When KCO₂N₅ [P2₁/c, #14] is calculated with DFT-r2SCAN, the net magnetic moment is 0.0 μB per atom.
When HfSi2 [Fddd] (spin-orbit: if heavy) is calculated with Ziman's formula (on r2SCAN's electron-phonon coupling, with PBEsol's spin-orbit correction), the rise of the phonon-limited resistivity with temperature at 300 K in r2SCAN, with any correction for spin-orbit coupling is 0.393 % per K.
We ran vdW-DF-cx on ordered Sn₀.₅Ge₀.₅Se [R3m, #160] and found that its formation energy is -0.3 eV per atom.
We ran DFT-r2SCAN on SnLa₃O [Pm3̄m, #221] and found that its net magnetic moment is 0.0 μB per atom.
We ran r2SCAN+rVV10 with independent particles and HSE06's gap, at long wavelengths on Sn₄CaTe₅ [I4/mmm, #139] and found that its long-wave birefringence by independent particles is 0.961 and its long-wave refractive index by independent particles is 5.76.
When Hf2CBi [R-3m] is calculated with DFT-r2SCAN, the volume is 18 Å³ per atom.
We ran DFT-HSE06 on Al₄SiO₇ [Pmn2₁, #31] and found that its lattice thermal conductivity in its best direction at 300 K by the Boltzmann equation in HSE06 is 9.70 W/(m K).
We ran DFT-r2SCAN on PtO [P42/mmc] and found that its volume is 13 Å³ per atom. Measurements on it find a volume of 12.34 Å³/atom (diffraction).
We ran DFT-r2SCAN on the GaAuZr (202̄3) surface [P6̄m2, #187] and found that its surface energy is 1.7 J/m².
We ran DFT-r2SCAN on Cr6O11 [P-1] and found that its bulk modulus is 231 GPa.
We ran DFT-r2SCAN on the RuTm₂ (211) surface [I4/mcm, #140] and found that its surface energy is 1.1 J/m².
We ran DFT-HSE06 on wurtsalt ZnZrN2 [P3m1] and found that its calculated least direct gap is 3.93 eV.
We ran phonons alone in r2SCAN, at 300 K on gamma-TiH [P4₂/mmc, #131] and found that its mean free path of electrons at 300 K in r2SCAN, with any correction for spin-orbit coupling is 5.1 nm and its phonon-limited resistivity at 300 K in r2SCAN, with any correction for spin-orbit coupling is 30.86 μΩ cm.
When Nb₄Na₃O₁₂ [P1, #1] is calculated with DFT-r2SCAN, the formation energy is -2.6 eV per atom.
We ran r2SCAN+U on KCrO2 [P63/mmc] and found that its density is 4.27 g/cm³ and its energy above competing phases is -68 meV/atom.
We ran DFT-PBEsol on Hf3Si2 [P4/mbm] and found that its resistivity at 300 K of a square wire 8 nm wide is 36.7 μΩ cm.
We ran DFT-r2SCAN on the RuZr₃ (102) surface [P4/mmm, #123] and found that its work function is 4.1 eV.
We ran r2SCAN, of the electrons alone, at long wavelengths on Sr₄As₂O [I4/mmm, #139] and found that its birefringence is 0.091 and its refractive index is 2.591.
We ran Boltzmann equation in r2SCAN on half-Heusler BiPtSc and found that its share of the lattice thermal conductivity that is tunnelling between modes at 300 K by the Boltzmann equation in r2SCAN is 0.32 % and its mean width of the phonons, as a share of their frequency, at 300 K by the Boltzmann equation in r2SCAN is 0.54 %.
We ran perturbation theory (r2SCAN) on ordered Mg₀.₅Hg₀.₅Te [R3m, #160] and found that its electronic permittivity, as AMSET was given it is 8.5.
We ran Boltzmann equation in r2SCAN, with Sn's mass set to 72.6 on chalcopyrite SnZnP₂ [I4̄2d, #122] (temperature: 300, grain: 20, mass of: Sn, mass: 72.6) and found that its mean lattice thermal conductivity at 300 K by the Boltzmann equation in r2SCAN, with one element's mass changed is 37.49 W/(m K), its lattice thermal conductivity in its best direction at 300 K by the Boltzmann equation in r2SCAN, with one element's mass changed is 37.56 W/(m K), its lattice thermal conductivity in its worst direction at 300 K by the Boltzmann equation in r2SCAN, with one element's mass changed is 37.36 W/(m K), its ratio of the best direction's lattice thermal conductivity to the worst's at 300 K by the Boltzmann equation in r2SCAN, with one element's mass changed is 1.01, its mean lattice thermal conductivity with one isotope of each element at 300 K by the Boltzmann equation in r2SCAN, with one element's mass changed is 40.54 W/(m K) and its mean width of the phonons, as a share of their frequency, at 300 K by the Boltzmann equation in r2SCAN, with one element's mass changed is 0.71 %.
We ran r2SCAN, intrinsic part, bands filled at 300 K on 1T-WS₂ and found that its spin Hall conductivity in r2SCAN with the spin along its own flow is 239 ħ/e S/cm and its spin Hall conductivity in r2SCAN is -205 ħ/e S/cm.
When TaKF₆ [P4₂/mcm, #132] is calculated with DFT-r2SCAN, the formation energy is -3.5 eV per atom.
When Na7Cd5 [C2/m] is calculated with r2SCAN+rVV10, the formation energy is 0.0 eV per atom.